First-principles data

[DFT-PBEsol] LaMnGa (P4/nmm): D(E) averaged from about 0.4 eV below to about 0.4 eV above EF = 1.028 states/eV per atom, near-EF spin polarization = -30.80 %, largest on-site spin moment = 2.543 μ_B
[DFT (r2SCAN)] SnGeSi6 (P2221, no. 17), 2/2 superlattice: volume = 22 A^3/atom
[DFT-PBEsol] Sr2Al2Sn3 (C2/m, no. 12): D(E) averaged from about 0.4 eV below to about 0.4 eV above EF = 0.422 states/eV per atom
[mBEEF] YSiGe (P6/mmm, no. 191), 4/4 superlattice (remark: doubtful: it includes the strain energy of another functional's geometry): formation energy per atom = -0.4 eV atom⁻¹
[optPBE-vdW] Ga2SeS (P63mc, no. 186): effective mass of electrons = 0.17 m₀
[HSE06+D3(BJ)] TaWS4 (R3m, no. 160), 2/2 superlattice: formation energy per atom = -1.1 eV atom⁻¹
[EAM (force field)] TiCo (Pm-3m, no. 221): volume = 14 A^3/atom
[DFT-PBEsol] BaSrAg4Pd2 (Amm2, no. 38), 1/1 superlattice: volume = 22 A^3/atom
[SOGGA] anti-ThCr2Si2-type Gd2BiO2 (remark: doubtful: it includes the strain energy of another functional's geometry): formation energy per atom = -2.7 eV atom⁻¹
[PET-OMat-S (machine-learned potential)] Nb2CoIrSi2 (P-4m2, no. 115), 2/2 superlattice: bulk modulus B = 188 GPa
[DFT-PBEsol] Sc2SeSF2 (P21/m), 2 + 2 superlattice: effective mass of electrons = 0.46 m₀
[hybrid DFT (HSE06)] Pb2SeS (R-3m, no. 166), 1/1 superlattice: theoretical energy gap = 0.8 eV [experimental value: PbS0.5Se0.5 (alloy, Fm-3m): band gap = 0.33 eV (300 K)]
[DFT-PBEsol] RuPtCuAl3 (Cmmm, no. 65), 2/2 superlattice: D(E) averaged from about 0.4 eV below to about 0.4 eV above EF = 0.311 states/eV per atom
[DFT (r2SCAN)] CoNiPt2 (Pmmm, no. 47), 4/4 superlattice: D(E) averaged from about 0.4 eV below to about 0.4 eV above EF = 0.930 states/eV per atom, near-EF spin polarization = -59.54 %, largest on-site spin moment = 2.126 μ_B
[vdW-DF2] InCrFBr2 (P4/mmm, no. 123): net magnetic moment μ = 0.8 μB/atom
[PBEsol+DMFT] WV4Al (F-43m, no. 216): largest long-lived d-shell local moment in the paramagnetic state = 0.285 μ_B, largest unscreened (instantaneous) d-shell local moment = 1.864 μ_B, quasiparticle mass renormalization = 1.236
[SevenNet-l3i5 (machine-learned potential)] Zr3Pt2Ni (P21/m, no. 11): formation energy per atom = -0.9 eV atom⁻¹
[DFT-PBEsol] AgAu (Pmma, no. 51), 1/1 superlattice: bulk modulus B = 145 GPa
[DFT (r2SCAN)] YLu (P-6m2, no. 187), 3/3 superlattice: formation energy per atom = 0.0 eV atom⁻¹
[PET-OMat-S (machine-learned potential)] FeCoNiPt (Pmm2, no. 25), 1/1 superlattice: bulk modulus B = 139 GPa
[DFT (r2SCAN)] TiNiPt2Al2 (Amm2, no. 38): formation energy per atom = -0.8 eV atom⁻¹
[PET-OMat-S (machine-learned potential)] YScN2 (P4/mmm, no. 123), 1/1 superlattice: G_Hill = 130.3 GPa, VRH Young's modulus = 311.3 GPa, Voigt-Reuss-Hill Poisson ratio ν_VRH = 0.195, isotropic aggregate VP = 8.228 km s⁻¹, polycrystalline transverse sound velocity = 5.065 km s⁻¹, elastic-constant Debye temperature TD = 703.4 K
[MS-B86bl] Ta3Nb3Zn2 (R-3, no. 148), 2/2 superlattice: D(E) averaged from about 0.4 eV below to about 0.4 eV above EF = 1.168 states/eV per atom
[RPA@r2SCAN] NbNi2 (Immm, no. 71): formation energy per atom = -0.2 eV atom⁻¹
[DFT (r2SCAN)] WC-type MoP: lattice parameter a = 3.236 Å, cell parameter along the c axis = 3.182 Å, volumetric mass density = 7.304 g cm⁻³, mean nearest-neighbor separation = 2.454 Å, mean nearest-neighbour (NN) distance of phosphorus for a coordination number of 6 = 2.454 Å [experimental value: a = 3.23 Å (hP2), density = 7.5 g/cm³]
[vdW-DF2] SrYO2Br (I4mm, no. 107): hole effective mass mh* harmonically averaged over directions = 2.475 m₀
[PET-OMat-S (machine-learned potential)] NbMoN (P4/nmm, no. 129): G_Hill = 141.3 GPa, VRH Young's modulus = 362.7 GPa, elastic stiffness c11 = 456.3 GPa, elastic stiffness c12 = 229.8 GPa, elastic stiffness c13 = 162.9 GPa, elastic stiffness c33 = 492.1 GPa
[DFT (r2SCAN)] ZnSiPSb (Cc, no. 9): formation energy per atom = -0.2 eV atom⁻¹
[DFT-PBEsol] MoPt2-type VPt2: elastic-constant Debye temperature TD = 381.7 K
[AM05] Rb2Sn2AsBi (P3m1, no. 156): strong-absorption onset (α = 10 μm⁻¹) = 1.213 eV, R at 589 nm = 40.51 %, refractive index at a wavelength of 589 nm = 3.675, extinction coefficient k at 589 nm = 1.689, refractive index at a wavelength of 193 nm = 0.765, extinction coefficient k at 193 nm = 1.656
[BLYP] InBiTe2 (R-3m, no. 166): volume = 39 A^3/atom
[hybrid DFT (HSE06)] V2CSn MAX phase (P63/mmc): D(E) averaged from about 0.4 eV below to about 0.4 eV above EF = 0.503 states/eV per atom